Relaxed structures from a DFT study of Mg on Bi's site in Bi2Te3 (R-3m)

They can include metastable forms and reference structures, such as a clean host or a free molecule. Learned potentials proposed many of the starting structures, and made any amorphous part.

A periodic cell (Bi19MgTe30, charge -1), relaxed in r2SCAN+rVV10:
50
Lattice="-10.9873 3.8061 0 -2.1975 6.3435 -10.4599 -2.1975 -8.8809 -10.4599" pbc="T T T"
Bi -13.19 -0.013 -18.863
Bi -8.777 0.023 -18.871
Te -13.2 2.502 -17.151
Te -10.999 -1.302 -17.14
Te -6.608 -1.295 -17.125
Te -13.172 -2.491 -14.257
Te -8.758 -2.484 -14.256
Te -4.362 -2.481 -14.271
Te -6.564 1.327 -14.269
Te -10.965 1.297 -14.212
Te -13.154 5.114 -14.219
Te -8.798 5.114 -14.234
Bi -10.983 -3.785 -12.523
Bi -6.569 -3.776 -12.507
Bi -13.166 0.013 -12.51
Bi -8.762 0.023 -12.513
Bi -4.395 0.013 -12.507
Bi -11.003 3.822 -12.457
Bi -6.605 3.835 -12.506
Bi -13.197 7.64 -12.508
Te -8.789 -5.065 -10.474
Te -10.983 -1.26 -10.482
Te -8.779 2.545 -10.454
Te -4.406 2.534 -10.453
Te -6.599 6.334 -10.463
Te -10.993 6.352 -10.457
Te -4.407 -4.956 -10.406
Te -6.529 -1.302 -10.441
Te -2.245 -1.272 -10.423
Mg -4.397 -2.582 -8.458
Bi -2.193 -6.323 -8.412
Bi -8.739 -2.562 -8.408
Bi -11.029 1.24 -8.4
Bi -6.585 1.216 -8.379
Bi -2.246 1.21 -8.382
Bi -8.802 5.052 -8.404
Bi -4.399 5.064 -8.4
Te -6.52 -3.812 -6.795
Te -2.297 -3.81 -6.789
Te -4.426 -0.182 -6.767
Te -8.818 -0.062 -6.654
Te -6.615 3.756 -6.657
Te -2.219 3.763 -6.665
Te -11.022 3.749 -6.649
Te -2.191 -1.197 -3.796
Te -8.773 2.58 -3.803
Te -4.369 2.586 -3.805
Bi -6.59 1.287 -2.055
Bi -2.197 1.312 -2.049
Te -0.006 -0.002 -0.018

A periodic cell (Bi19MgTe30, charge +1), relaxed in r2SCAN+rVV10:
50
Lattice="-10.9873 3.8061 0 -2.1975 6.3435 -10.4599 -2.1975 -8.8809 -10.4599" pbc="T T T"
Te -4.387 -2.498 -20.837
Bi -8.792 0.047 -18.852
Bi -13.152 -0.055 -18.814
Te -13.253 2.523 -17.156
Te -10.966 -1.263 -17.061
Te -6.608 -1.28 -17.117
Te -13.166 -2.508 -14.263
Te -8.779 -2.485 -14.311
Te -4.401 -2.474 -14.303
Te -11.006 1.329 -14.292
Te -6.596 1.355 -14.25
Te -13.214 5.145 -14.279
Te -8.745 5.077 -14.198
Bi -6.596 -3.819 -12.57
Bi -13.195 0.008 -12.553
Bi -8.835 0.013 -12.596
Bi -11.098 3.847 -12.577
Bi -10.952 -3.745 -12.501
Bi -4.47 -0.008 -12.514
Bi -13.12 7.566 -12.471
Bi -6.554 3.828 -12.42
Te -8.797 -5.073 -10.469
Te -4.43 -4.981 -10.468
Te -6.606 -1.301 -10.511
Te -11.04 -1.226 -10.492
Te -2.246 -1.244 -10.456
Te -4.35 2.51 -10.391
Te -10.913 6.307 -10.383
Te -6.547 6.342 -10.423
Te -8.727 2.508 -10.343
Mg -4.678 -2.643 -8.82
Bi -2.25 -6.51 -8.564
Bi -6.731 1.249 -8.51
Bi -8.838 -2.557 -8.415
Bi -2.111 1.185 -8.368
Bi -11.091 1.357 -8.372
Bi -4.409 5 -8.326
Bi -8.71 5.127 -8.336
Te -6.576 -3.757 -6.828
Te -2.662 -3.142 -6.761
Te -4.048 -0.647 -6.713
Te -8.851 -0.04 -6.662
Te -6.591 3.687 -6.629
Te -2.193 3.724 -6.616
Te -10.89 3.807 -6.611
Te -4.35 2.499 -3.847
Te -8.741 2.558 -3.742
Te -2.076 -1.224 -3.629
Bi -6.539 1.269 -2.016
Bi -2.187 1.317 -2.033

A periodic cell (Bi37MgTe57, charge -1), relaxed in r2SCAN+rVV10:
95
Lattice="-4.3949 10.1496 -10.4599 -15.3822 3.8061 0 -4.3949 12.687 10.4599" pbc="T T T"
Bi -17.592 12.68 -8.434
Bi -13.191 12.688 -8.435
Bi -8.8 12.693 -8.439
Te -4.398 7.601 -6.738
Te -15.379 11.416 -6.735
Te -10.983 11.419 -6.737
Te -6.595 11.414 -6.738
Te -17.579 15.221 -6.738
Te -13.173 15.22 -6.747
Te -8.785 15.23 -6.731
Te -10.985 6.357 -3.722
Te -6.583 6.36 -3.711
Te -17.584 10.162 -3.717
Te -13.182 10.167 -3.724
Te -8.78 10.168 -3.718
Te -4.389 10.168 -3.724
Te -15.382 13.973 -3.709
Te -10.956 13.955 -3.709
Te -6.59 13.97 -3.719
Te -17.576 17.77 -3.704
Te -13.198 17.76 -3.744
Te -8.781 17.774 -3.726
Bi -13.178 5.08 -2.032
Bi -8.773 5.087 -2.022
Bi -4.381 5.127 -1.985
Bi -15.368 8.885 -2.03
Bi -10.97 8.899 -2.025
Bi -6.568 8.905 -2.011
Bi -17.562 12.698 -2.017
Bi -13.154 12.702 -2.015
Bi -8.743 12.684 -1.99
Bi -19.768 16.506 -2.015
Bi -15.394 16.488 -1.981
Bi -10.981 16.499 -2.027
Bi -6.585 16.504 -2.019
Bi -17.569 20.316 -2.018
Bi -13.178 20.289 -2.032
Bi -8.791 20.31 -2.031
Te -0.001 0.003 0.004
Te -10.988 3.806 -0.002
Te -6.594 3.81 -0.002
Te -2.195 3.817 0.002
Te -13.183 7.612 -0.006
Te -8.787 7.615 -0.004
Te -15.378 11.418 -0.009
Te -10.979 11.417 -0.004
Te -6.522 11.376 0.037
Te -17.642 15.19 0.04
Te -13.169 15.22 0.004
Te -8.79 15.225 0.002
Te -19.777 19.036 0.007
Te -15.38 19.043 0.01
Te -10.986 19.03 0.007
Te -21.977 22.839 0.004
Te -17.58 22.835 0.008
Te -13.187 22.835 0.005
Te -4.396 7.724 0.052
Mg -4.403 10.119 1.95
Bi -15.395 6.35 2.027
Bi -10.989 6.337 2.025
Bi -6.584 6.391 2.048
Bi -13.186 10.142 2.023
Bi -8.744 10.127 2.049
Bi -17.6 10.203 2.041
Bi -15.441 13.922 2.046
Bi -10.994 13.932 2.03
Bi -6.566 13.901 2.05
Bi -13.215 17.737 2.023
Bi -8.8 17.736 2.03
Bi -19.792 21.553 2.037
Bi -15.405 21.552 2.036
Bi -11.006 21.555 2.024
Bi -17.638 17.716 2.054
Te -17.693 12.747 3.619
Te -19.781 16.327 3.607
Te -15.385 8.891 3.717
Te -10.98 8.875 3.711
Te -6.493 8.926 3.65
Te -13.188 12.67 3.723
Te -8.779 12.669 3.738
Te -15.395 16.471 3.73
Te -10.993 16.475 3.724
Te -6.59 16.467 3.73
Te -17.588 20.284 3.735
Te -13.188 20.279 3.726
Te -15.383 11.427 6.741
Te -10.982 11.431 6.741
Te -6.596 11.445 6.74
Te -17.583 15.228 6.733
Te -13.182 15.232 6.741
Te -19.779 19.034 6.731
Te -8.791 15.277 6.765
Bi -15.377 13.962 8.433
Bi -10.973 13.974 8.449
Bi -6.586 13.982 8.448

A periodic cell (Bi37MgTe57, charge -1), relaxed in r2SCAN+rVV10:
95
Lattice="-4.3949 10.1496 -10.4599 -15.3822 3.8061 0 -4.3949 12.687 10.4599" pbc="T T T"
Te -4.395 10.151 -10.457
Bi -17.585 12.686 -8.418
Bi -13.185 12.7 -8.415
Bi -8.793 12.7 -8.424
Te -4.399 7.61 -6.704
Te -15.385 11.425 -6.698
Te -10.987 11.424 -6.705
Te -6.597 11.426 -6.705
Te -17.582 15.23 -6.703
Te -13.179 15.239 -6.7
Te -8.788 15.242 -6.695
Te -10.981 6.345 -3.758
Te -13.179 10.153 -3.76
Te -4.387 10.156 -3.754
Te -8.79 17.764 -3.763
Te -6.582 6.351 -3.744
Te -17.578 10.159 -3.748
Te -8.776 10.155 -3.747
Te -10.958 13.947 -3.742
Te -15.379 13.962 -3.744
Te -6.583 13.956 -3.749
Te -13.199 17.747 -3.738
Te -17.573 17.759 -3.742
Bi -13.184 5.075 -2.047
Bi -8.781 5.08 -2.035
Bi -4.387 5.114 -2.006
Bi -15.375 8.878 -2.043
Bi -10.977 8.889 -2.038
Bi -6.575 8.896 -2.021
Bi -17.569 12.698 -2.024
Bi -13.163 12.689 -2.029
Bi -8.753 12.679 -2.005
Bi -19.768 16.496 -2.024
Bi -15.395 16.482 -2.005
Bi -10.985 16.486 -2.031
Bi -6.597 16.501 -2.041
Bi -17.578 20.308 -2.038
Bi -13.19 20.287 -2.04
Bi -8.799 20.301 -2.048
Te -10.987 3.806 0.001
Te -6.593 3.81 -0.002
Te -2.195 3.809 -0.002
Te -13.183 7.612 -0.003
Te -8.789 7.613 -0.003
Te -15.376 11.417 -0.006
Te -10.983 11.419 -0.005
Te -6.521 11.38 0.04
Te -17.647 15.187 0.04
Te -13.176 15.224 0
Te -8.789 15.225 0.001
Te -19.779 19.039 0.004
Te -15.381 19.036 0.003
Te -10.986 19.031 0.008
Te -21.975 22.838 0.003
Te -17.58 22.839 0.007
Te -13.186 22.839 0.008
Te -4.395 7.712 0.05
Bi -10.982 6.347 2.045
Bi -15.389 6.356 2.042
Bi -13.178 10.148 2.045
Mg -4.395 10.134 1.958
Bi -10.99 13.942 2.043
Bi -13.206 17.748 2.037
Bi -8.793 17.744 2.042
Bi -15.398 21.555 2.045
Bi -10.997 21.562 2.039
Bi -6.577 6.399 2.064
Bi -8.737 10.134 2.064
Bi -17.592 10.203 2.057
Bi -15.435 13.935 2.054
Bi -6.561 13.912 2.06
Bi -17.626 17.72 2.056
Bi -19.785 21.562 2.05
Te -17.684 12.751 3.648
Te -19.779 16.355 3.64
Te -6.488 8.944 3.653
Te -15.386 8.895 3.757
Te -10.978 8.883 3.758
Te -13.195 12.686 3.757
Te -8.784 12.68 3.769
Te -15.397 16.482 3.763
Te -10.993 16.486 3.758
Te -6.593 16.48 3.761
Te -17.591 20.288 3.762
Te -13.192 20.294 3.76
Te -15.382 11.42 6.699
Te -10.982 11.424 6.707
Te -6.593 11.42 6.702
Te -17.581 15.221 6.697
Te -13.179 15.222 6.707
Te -8.789 15.258 6.729
Te -19.776 19.024 6.7
Bi -15.385 13.956 8.416
Bi -10.981 13.971 8.438
Bi -6.593 13.966 8.429

A periodic cell (Bi19MgTe30, charge -1), relaxed in HSE06:
50
Lattice="-10.9873 3.8061 0 -2.1975 6.3435 -10.4599 -2.1975 -8.8809 -10.4599" pbc="T T T"
Bi -13.189 -0.015 -18.872
Bi -8.775 0.021 -18.88
Te -10.995 -1.296 -17.169
Te -6.605 -1.289 -17.153
Te -13.195 2.51 -17.182
Te -13.174 -2.499 -14.229
Te -8.761 -2.489 -14.228
Te -4.367 -2.488 -14.24
Te -10.969 1.29 -14.184
Te -6.568 1.32 -14.24
Te -13.157 5.106 -14.191
Te -8.801 5.109 -14.206
Bi -10.983 -3.786 -12.515
Bi -6.572 -3.776 -12.498
Bi -13.167 0.012 -12.502
Bi -8.764 0.024 -12.504
Bi -4.396 0.015 -12.498
Bi -6.608 3.835 -12.497
Bi -13.198 7.64 -12.5
Bi -11.003 3.821 -12.449
Te -8.79 -5.065 -10.473
Te -10.983 -1.262 -10.483
Te -8.78 2.544 -10.453
Te -4.407 2.537 -10.452
Te -6.598 6.335 -10.464
Te -10.992 6.35 -10.457
Te -4.408 -4.954 -10.406
Te -6.528 -1.301 -10.442
Te -2.245 -1.272 -10.423
Mg -4.396 -2.582 -8.466
Bi -2.192 -6.323 -8.42
Bi -8.736 -2.562 -8.418
Bi -11.028 1.239 -8.409
Bi -6.583 1.215 -8.388
Bi -2.245 1.211 -8.39
Bi -8.8 5.052 -8.414
Bi -4.399 5.065 -8.408
Te -6.518 -3.807 -6.824
Te -2.295 -3.801 -6.817
Te -4.422 -0.175 -6.795
Te -8.814 -0.056 -6.683
Te -11.018 3.756 -6.679
Te -6.613 3.761 -6.686
Te -2.217 3.772 -6.693
Te -2.196 -1.204 -3.765
Te -8.776 2.573 -3.775
Te -4.373 2.58 -3.776
Bi -6.592 1.289 -2.045
Bi -2.198 1.313 -2.04
Te -0.006 -0.002 -0.018

A periodic cell (Bi19MgTe30, net moment 1 μB), relaxed in HSE06:
50
Lattice="-10.9873 3.8061 0 -2.1975 6.3435 -10.4599 -2.1975 -8.8809 -10.4599" pbc="T T T"
Bi -13.177 -0.019 -18.867
Bi -8.756 0.011 -18.875
Te -10.981 -1.288 -17.157
Te -13.178 2.508 -17.168
Te -6.586 -1.286 -17.144
Te -6.579 1.314 -14.254
Te -13.185 -2.513 -14.242
Te -8.771 -2.501 -14.234
Te -4.38 -2.493 -14.248
Te -10.971 1.288 -14.204
Te -13.169 5.101 -14.208
Te -8.811 5.11 -14.206
Bi -10.995 -3.788 -12.517
Bi -6.578 -3.782 -12.502
Bi -13.171 0.005 -12.525
Bi -8.769 0.012 -12.518
Bi -4.405 0.013 -12.512
Bi -11.021 3.817 -12.46
Bi -6.622 3.826 -12.5
Bi -13.212 7.638 -12.505
Te -8.787 -5.061 -10.467
Te -10.979 -1.259 -10.485
Te -8.783 2.548 -10.453
Te -4.406 2.536 -10.451
Te -10.998 6.345 -10.462
Te -6.602 6.335 -10.467
Te -4.395 -4.952 -10.399
Te -6.53 -1.287 -10.439
Te -2.254 -1.276 -10.42
Mg -4.389 -2.576 -8.467
Bi -2.174 -6.329 -8.412
Bi -8.728 -2.553 -8.411
Bi -11.02 1.242 -8.405
Bi -6.574 1.224 -8.375
Bi -2.237 1.219 -8.379
Bi -8.79 5.052 -8.4
Bi -4.387 5.062 -8.402
Te -6.503 -3.799 -6.822
Te -2.283 -3.802 -6.805
Te -4.412 -0.168 -6.782
Te -8.806 -0.046 -6.672
Te -11.01 3.756 -6.673
Te -6.602 3.77 -6.673
Te -2.204 3.781 -6.683
Te -2.215 -1.203 -3.772
Te -8.788 2.567 -3.782
Te -4.391 2.579 -3.784
Bi -6.604 1.297 -2.04
Bi -2.217 1.318 -2.047
Te -0.007 -0.004 -0.018

A periodic cell (Bi19MgTe30, charge +1), relaxed in HSE06:
50
Lattice="-10.9873 3.8061 0 -2.1975 6.3435 -10.4599 -2.1975 -8.8809 -10.4599" pbc="T T T"
Te -4.388 -2.496 -20.839
Bi -8.787 0.041 -18.853
Bi -13.152 -0.067 -18.819
Te -13.253 2.504 -17.187
Te -10.965 -1.269 -17.087
Te -6.605 -1.294 -17.144
Te -8.785 -2.478 -14.284
Te -4.397 -2.469 -14.276
Te -11.015 1.324 -14.258
Te -13.167 -2.499 -14.243
Te -6.602 1.355 -14.198
Te -13.188 5.145 -14.217
Te -8.749 5.071 -14.151
Bi -6.595 -3.804 -12.562
Bi -8.844 0.012 -12.595
Bi -11.092 3.837 -12.569
Bi -10.954 -3.737 -12.497
Bi -13.196 0.008 -12.542
Bi -4.471 -0.009 -12.505
Bi -13.136 7.575 -12.477
Bi -6.551 3.837 -12.417
Te -8.797 -5.075 -10.469
Te -4.429 -4.987 -10.472
Te -6.602 -1.294 -10.51
Te -11.038 -1.226 -10.494
Te -2.233 -1.234 -10.458
Te -8.727 2.509 -10.35
Te -4.357 2.509 -10.39
Te -10.916 6.307 -10.39
Te -6.549 6.337 -10.427
Mg -4.665 -2.639 -8.826
Bi -2.249 -6.541 -8.581
Bi -6.769 1.262 -8.537
Bi -8.839 -2.563 -8.415
Bi -2.102 1.184 -8.382
Bi -11.088 1.369 -8.389
Bi -4.406 4.99 -8.328
Bi -8.72 5.12 -8.34
Te -6.576 -3.766 -6.866
Te -2.635 -3.086 -6.759
Te -3.997 -0.647 -6.713
Te -8.865 -0.039 -6.702
Te -6.596 3.69 -6.66
Te -2.188 3.718 -6.638
Te -10.906 3.797 -6.637
Te -4.348 2.521 -3.8
Te -8.749 2.566 -3.709
Te -2.093 -1.238 -3.643
Bi -6.544 1.272 -2.014
Bi -2.186 1.301 -2.046

A periodic cell (Bi19MgTe30, charge -1), relaxed in DD-RSH-CAM:
50
Lattice="-10.9873 3.8061 0 -2.1975 6.3435 -10.4599 -2.1975 -8.8809 -10.4599" pbc="T T T"
Bi -13.19 -0.013 -18.863
Bi -8.777 0.023 -18.871
Te -13.2 2.502 -17.151
Te -10.999 -1.302 -17.14
Te -6.608 -1.295 -17.125
Te -13.172 -2.491 -14.257
Te -8.758 -2.484 -14.256
Te -4.362 -2.481 -14.271
Te -6.564 1.327 -14.269
Te -10.965 1.297 -14.212
Te -13.154 5.114 -14.219
Te -8.798 5.114 -14.234
Bi -10.983 -3.785 -12.523
Bi -6.569 -3.776 -12.507
Bi -13.166 0.013 -12.51
Bi -8.762 0.023 -12.513
Bi -4.395 0.013 -12.507
Bi -11.003 3.822 -12.457
Bi -6.605 3.835 -12.506
Bi -13.197 7.64 -12.508
Te -8.789 -5.065 -10.474
Te -10.983 -1.26 -10.482
Te -8.779 2.545 -10.454
Te -4.406 2.534 -10.453
Te -6.599 6.334 -10.463
Te -10.993 6.352 -10.457
Te -4.407 -4.956 -10.406
Te -6.529 -1.302 -10.441
Te -2.245 -1.272 -10.423
Mg -4.397 -2.582 -8.458
Bi -2.193 -6.323 -8.412
Bi -8.739 -2.562 -8.408
Bi -11.029 1.24 -8.4
Bi -6.585 1.216 -8.379
Bi -2.246 1.21 -8.382
Bi -8.802 5.052 -8.404
Bi -4.399 5.064 -8.4
Te -6.52 -3.812 -6.795
Te -2.297 -3.81 -6.789
Te -4.426 -0.182 -6.767
Te -8.818 -0.062 -6.654
Te -6.615 3.756 -6.657
Te -2.219 3.763 -6.665
Te -11.022 3.749 -6.649
Te -2.191 -1.197 -3.796
Te -8.773 2.58 -3.803
Te -4.369 2.586 -3.805
Bi -6.59 1.287 -2.055
Bi -2.197 1.312 -2.049
Te -0.006 -0.002 -0.018

A periodic cell (Bi19MgTe30, net moment 1 μB), relaxed in DD-RSH-CAM:
50
Lattice="-10.9873 3.8061 0 -2.1975 6.3435 -10.4599 -2.1975 -8.8809 -10.4599" pbc="T T T"
Bi -13.178 -0.017 -18.857
Bi -8.758 0.012 -18.865
Te -10.985 -1.295 -17.129
Te -6.589 -1.293 -17.116
Te -13.183 2.501 -17.137
Te -13.183 -2.504 -14.27
Te -8.769 -2.496 -14.263
Te -4.375 -2.485 -14.279
Te -6.576 1.32 -14.283
Te -10.967 1.295 -14.232
Te -13.167 5.109 -14.236
Te -8.809 5.115 -14.234
Bi -10.995 -3.788 -12.525
Bi -6.575 -3.782 -12.511
Bi -13.17 0.005 -12.533
Bi -8.767 0.011 -12.527
Bi -4.403 0.012 -12.522
Bi -11.021 3.817 -12.468
Bi -6.619 3.825 -12.509
Bi -13.211 7.638 -12.514
Te -8.786 -5.061 -10.468
Te -10.98 -1.257 -10.484
Te -8.782 2.548 -10.454
Te -4.405 2.534 -10.451
Te -10.998 6.347 -10.461
Te -6.603 6.335 -10.466
Te -4.394 -4.954 -10.399
Te -6.532 -1.288 -10.438
Te -2.254 -1.276 -10.42
Mg -4.39 -2.576 -8.459
Bi -2.175 -6.33 -8.404
Bi -8.73 -2.553 -8.402
Bi -11.021 1.244 -8.396
Bi -6.576 1.225 -8.366
Bi -2.238 1.219 -8.37
Bi -8.793 5.052 -8.39
Bi -4.387 5.062 -8.394
Te -6.505 -3.804 -6.794
Te -2.285 -3.81 -6.777
Te -4.416 -0.176 -6.755
Te -2.206 3.772 -6.655
Te -8.81 -0.052 -6.644
Te -11.015 3.749 -6.642
Te -6.604 3.765 -6.645
Te -2.211 -1.195 -3.803
Te -8.785 2.574 -3.81
Te -4.388 2.586 -3.813
Bi -2.215 1.317 -2.057
Bi -6.602 1.296 -2.05
Te -0.007 -0.004 -0.018

A periodic cell (Bi19MgTe30, charge +1), relaxed in DD-RSH-CAM:
50
Lattice="-10.9873 3.8061 0 -2.1975 6.3435 -10.4599 -2.1975 -8.8809 -10.4599" pbc="T T T"
Te -4.389 -2.498 -20.837
Bi -13.154 -0.064 -18.809
Bi -8.788 0.04 -18.844
Te -13.258 2.507 -17.162
Te -10.967 -1.271 -17.059
Te -6.603 -1.293 -17.114
Te -13.163 -2.499 -14.272
Te -8.779 -2.473 -14.31
Te -4.396 -2.468 -14.307
Te -11.012 1.326 -14.286
Te -6.6 1.363 -14.23
Te -13.193 5.147 -14.247
Te -8.749 5.075 -14.178
Bi -6.594 -3.807 -12.574
Bi -13.195 0.009 -12.555
Bi -8.841 0.016 -12.604
Bi -11.093 3.837 -12.581
Bi -10.953 -3.738 -12.506
Bi -4.469 -0.009 -12.519
Bi -13.13 7.575 -12.483
Bi -6.551 3.834 -12.425
Te -8.796 -5.074 -10.467
Te -4.431 -4.981 -10.471
Te -6.604 -1.297 -10.511
Te -11.036 -1.227 -10.495
Te -2.238 -1.234 -10.456
Te -4.355 2.51 -10.393
Te -10.916 6.305 -10.388
Te -6.549 6.338 -10.426
Te -8.727 2.508 -10.344
Mg -4.669 -2.637 -8.822
Bi -2.251 -6.521 -8.566
Bi -6.747 1.251 -8.516
Bi -8.838 -2.56 -8.407
Bi -2.11 1.185 -8.366
Bi -11.09 1.36 -8.375
Bi -4.407 4.992 -8.317
Bi -8.72 5.119 -8.329
Te -6.571 -3.764 -6.841
Te -2.649 -3.109 -6.748
Te -4.025 -0.65 -6.698
Te -8.86 -0.042 -6.669
Te -6.598 3.682 -6.634
Te -2.192 3.717 -6.61
Te -10.907 3.793 -6.61
Te -4.343 2.518 -3.832
Te -2.085 -1.231 -3.657
Te -8.745 2.57 -3.738
Bi -2.182 1.305 -2.05
Bi -6.542 1.273 -2.024
